PBE gives hcp Ta [P63/mmc] a V/N of 18.7 Å³/atom. Measurements on Ta (P-421m) find a volume of 18.44 Å³/atom (295 K, diffraction).
PBE gives α-cobalt (-3% biaxial strain in the (0001) plane) a V/N of 10.3 Å³/atom. Experiment gives unstrained Co (P63/mmc) a volume of 11.07 Å³/atom (diffraction).
SevenNet-l3i5 (machine-learned potential) gives tetragonal ClNNi2 [P42, tetragonal] a V/N of 14.1 Å³/atom.
MACE-MPA-0 (machine-learned potential) gives orthorhombic ordered W0.5Mo0.5 [Cmmm, orthorhombic] (-3% biaxial strain in the (100) plane) a V/N of 15.3 Å³/atom.
PET-MAD-S 1.6 (machine-learned potential) predicts that NaLiAs2F12 [R-3m] (at 3 GPa) has a V/N of 13.5 Å³/atom.
PBEsol predicts that Sc2Ni2SnS [R3m] (-1% biaxial strain in the (0001) plane) has a V/N of 16.6 Å³/atom.
PET-OMat-S (machine-learned potential) predicts that Li2CuW2O8 [P-1] has a V/N of 11.4 Å³/atom. Experimentally, it has a volume of 10.64 Å³/atom (diffraction).
PBEsol predicts that trigonal Co8Nb2TiW [P3m1, trigonal] has a V/N of 11.9 Å³/atom.
r2SCAN predicts that hcp magnesium [P63/mmc, hexagonal] has a V/N of 22.4 Å³/atom. Measurements on Mg (P63/mmc) find a volume of 23.24 Å³/atom (diffraction).
PBE predicts that orthorhombic Fe10SmTiV [Imm2, orthorhombic] has a V/N of 13.2 Å³/atom.
r²SCAN+rVV10 gives zinc-blende ZnSe a V/N of 22.5 Å³/atom. Experimentally, it has a volume of 22.55 Å³/atom (diffraction).
PBE predicts that trigonal AlIn2Sb3 [P3m1, trigonal] has a V/N of 34.3 Å³/atom.
LDA gives Sn2SSe [Pmn21] a V/N of 24.3 Å³/atom.
PET-MAD-S 1.6 (machine-learned potential) predicts that tetragonal HfO2PbS [P4/mmm, tetragonal] (at 6 GPa) has a V/N of 16.6 Å³/atom.
revPBE predicts that rock-salt zinc sulfide has a V/N of 17.4 Å³/atom. Experiment gives ZnS (10-layer polytype, P63mc) a volume of 19.76 Å³/atom (diffraction).
r2SCAN predicts that tetragonal BiLiSe2 [P4mm, tetragonal] has a V/N of 25.4 Å³/atom.